* Hf3ZrO8 [Amm2]: r2SCAN+D3(BJ)-ATM calculated bandgap 4.99 eV
* Sc2ZrTiCo4 [P4/mmm], +3.6% biaxial strain in the (100) plane, other dimensions held: BEEF-vdW calculated bandgap 0.00 eV
* C4S6 [P21/c, monoclinic], -2% isotropic strain within the (010) plane: DFT-LDA calculated bandgap 1.66 eV
* Lu3RuGa2Zn3 [P-62m, hexagonal]: DFT-LDA calculated bandgap 0.00 eV
* Y4C3 [I-43d, cubic]: PBE0 calculated bandgap 1.75 eV
* Ni3N [P6322, hexagonal], (10-10)-plane biaxial strain: +3%, cell clamped out of plane: HSE calculated bandgap 0.00 eV
* CdGeTeO6 [P-31m], -0.5% biaxial strain in the (0001) plane: HSE06+D3(BJ) calculated bandgap 0.00 eV
* Pb3CdSe4 [P4/mmm], +1% biaxial strain in the (100) plane: HSE calculated bandgap 0.46 eV
* Ti4ZrS10 [P-3m1]: optPBE-vdW calculated bandgap 0.18 eV
* Ta2MoCo8Ni [P3m1, trigonal]: SOGGA calculated bandgap 0.00 eV
* ordered Cd0.25Hg0.25Zn0.5Te [Pm, monoclinic]: HSE calculated bandgap 1.23 eV
* Hf3MoC4 [I4/mmm, tetragonal]: HISS calculated bandgap 0.00 eV
* NbW2Mo8 [C2/m, monoclinic], -1.6% isotropic strain within the (010) plane: HSE03 calculated bandgap 0.00 eV
* ordered MoSe0.5Te0.25S1.25 [Cm, monoclinic], in the Zr4Se2TeS5 lattice: optB88-vdW calculated bandgap 0.00 eV
* C4H3BrN2 [P21/c]: DFT-LDA calculated bandgap 2.93 eV
* ordered Ba1.5Sr0.5CuO3 [C2, monoclinic]: mBEEF calculated bandgap 0.19 eV
* La4NiO8 [Cmmm, orthorhombic]: HSE calculated bandgap 2.30 eV
* wurtzite InAs [P63mc, hexagonal]: SCAN+rVV10 calculated bandgap 0.00 eV; vs experiment: InAs (wurtzite, P63mc): band gap = 0.48 eV (nanostructure, 10 K, polarized photocurrent spectroscopy)
* CoCuAl [I4mm, tetragonal], under 8 GPa pressure: PBEsol+DMFT calculated bandgap 0.00 eV
* Pt2Ni2Ru3Rh [I4mm]: MS0 calculated bandgap 0.00 eV
* RuCo6Ag3 [P3m1, trigonal], +3.6% strain applied along the [1-100] axis: r²SCAN calculated bandgap 0.00 eV
* PbSnCdSe3 [P21/m, monoclinic]: PBE0 calculated bandgap 1.87 eV
* CaCo2Ge2 [I4/mmm, tetragonal], in the GdCo2Ge2 lattice: HSE calculated bandgap 0.00 eV
* ordered K2Na0.25Li0.75As [Imm2, orthorhombic]: TPSS calculated bandgap 0.44 eV